Simulation summary

Within rigid-ion Morse (force field), perovskite BaSnO3 (uniaxial strain ε = -1.5% along [001]) is found to have an average volume per atom of 13.9 A^3/atom. In experiments on unstrained BaSnO3 (Pm-3m), the volume is 13.87 Å³/atom (diffraction).

BaSi (space group #63) was studied in PBEsol, where its average volume per atom equals 30.4 A^3/atom. Experimentally, it has a volume of 30.97 Å³/atom (diffraction).

Within PET-MAD-S 1.6 (machine-learned potential), tetragonal perovskite KNbO3 is found to have an average volume per atom of 13.1 A^3/atom. Measurements on it find a volume of 12.98 Å³/atom (diffraction).

Within PET-OMat-S (machine-learned potential), BaSi2 (space group P4332) is found to have an average volume per atom of 25.9 A^3/atom. Experiment gives BaSi2 (P-3m1) a volume of 25.20 Å³/atom (diffraction).

Within SCC-DFTB (tight binding), β-tin Si is found to have an average volume per atom of 16.6 A^3/atom. Measurements on Si (Fd-3m) find a volume of 20.02 Å³/atom (diffraction).

Ta2Nb2ZrWN6 (space group #174) was studied in PBE, where its average volume per atom equals 11.7 A^3/atom.

Within MACE-MPA-0 (machine-learned potential), BiSbSe3 (space group #160) (pressure: 4 GPa) is found to have an average volume per atom of 25.2 A^3/atom.

HfZr5N6 (space group #187) was studied in PBE, where its average volume per atom equals 12.1 A^3/atom.

Si2CGe (space group #8) was studied in PBEsol, where its average volume per atom equals 14.9 A^3/atom.

Within PET-MAD-S 1.6+D3(BJ) (machine-learned potential), Al4Se3S (space group #156) (ε_biax = +0.8% in the (0001) plane) is found to have an average volume per atom of 24.4 A^3/atom.

Within r2SCAN, SiGe9 (space group #44) is found to have an average volume per atom of 22.5 A^3/atom.

Cu3CSe (space group #38) (uniaxial strain ε = -1.6% along [010]) was studied in PET-MAD-S 1.6 (machine-learned potential), where its average volume per atom equals 12.6 A^3/atom.

SrBr2 (space group #136) was studied in r2SCAN, where its average volume per atom equals 39.4 A^3/atom. Experimentally, SrBr2 (P4/n) has a volume of 32.22 Å³/atom (diffraction).

V2CN (space group P4/mmm) (-0.8% biaxial strain in the (110) plane) was studied in PBE+D2, where its average volume per atom equals 8.6 A^3/atom.

Within PBE, Pb3ZrTi2O9 (space group P4mm) (+2.25% biaxial strain in the (001) plane) is found to have an average volume per atom of 14.0 A^3/atom.

Within PBEsol, FePO4 (space group P6422) (remark: not the ground state) is found to have an average volume per atom of 16.1 A^3/atom. Experimentally, FePO4 (P3121) has a volume of 13.62 Å³/atom (173 K, diffraction).

Within r2SCAN, Ga3AlN2P2 (space group #8) is found to have an average volume per atom of 15.3 A^3/atom.

AlBN2 (space group #8) was studied in PBEsol, where its average volume per atom equals 9.0 A^3/atom.

Within PBEsol, MgCd2Te3 (space group #156) (uniaxial strain ε = +2.4% along [11-20]) is found to have an average volume per atom of 34.2 A^3/atom.

Within PET-OMat-S (machine-learned potential), Ag5CuGaSn (space group #25) (pressure: 5 GPa) is found to have an average volume per atom of 16.8 A^3/atom.

InB5N3P3 (space group #187) was studied in rev-vdW-DF2, where its average volume per atom equals 14.1 A^3/atom.

TaAl (space group Pm-3m) was studied in LDA, where its average volume per atom equals 15.9 A^3/atom.

Within PET-OMat-S (machine-learned potential), MnNiF4 (space group #65) (ε_biax = -2% in the (001) plane) is found to have an average volume per atom of 12.3 A^3/atom.

Within revPBE, GaAlP2 (space group #115) (ε_biax = -1% in the (001) plane) is found to have an average volume per atom of 21.2 A^3/atom.

Within r2SCAN, Ba2AgSb (space group #225) is found to have an average volume per atom of 36.4 A^3/atom.

BaSrHfSnO6 (space group #129) was studied in MACE-MPA-0 (machine-learned potential), where its average volume per atom equals 14.4 A^3/atom.

CSi2 (space group Cm) was studied in PBEsol, where its average volume per atom equals 13.0 A^3/atom.

Within PBEsol, YScAlN3 (space group #13) (pressure: 10 GPa) is found to have an average volume per atom of 10.8 A^3/atom.

Y2AlSi2 (space group #71) (uniaxial strain ε = +3% along [010]) was studied in r2SCAN, where its average volume per atom equals 20.6 A^3/atom. As measured, unstrained Y2AlSi2 (Immm) has a volume of 20.17 Å³/atom (diffraction).

Within PBEsol, TaMoN2 (space group #156) (uniaxial strain ε = -1% along [0001]) is found to have an average volume per atom of 10.2 A^3/atom.

Sn2NbTiO6 (space group #107) (ε_biax = +1.5% in the (001) plane) was studied in PET-MAD-S 1.6 (machine-learned potential), where its average volume per atom equals 13.2 A^3/atom.

Within PBE, Na2CO3 (space group C2/m) is found to have an average volume per atom of 12.0 A^3/atom. Measurements on it find a volume of 11.39 Å³/atom (110 K, diffraction).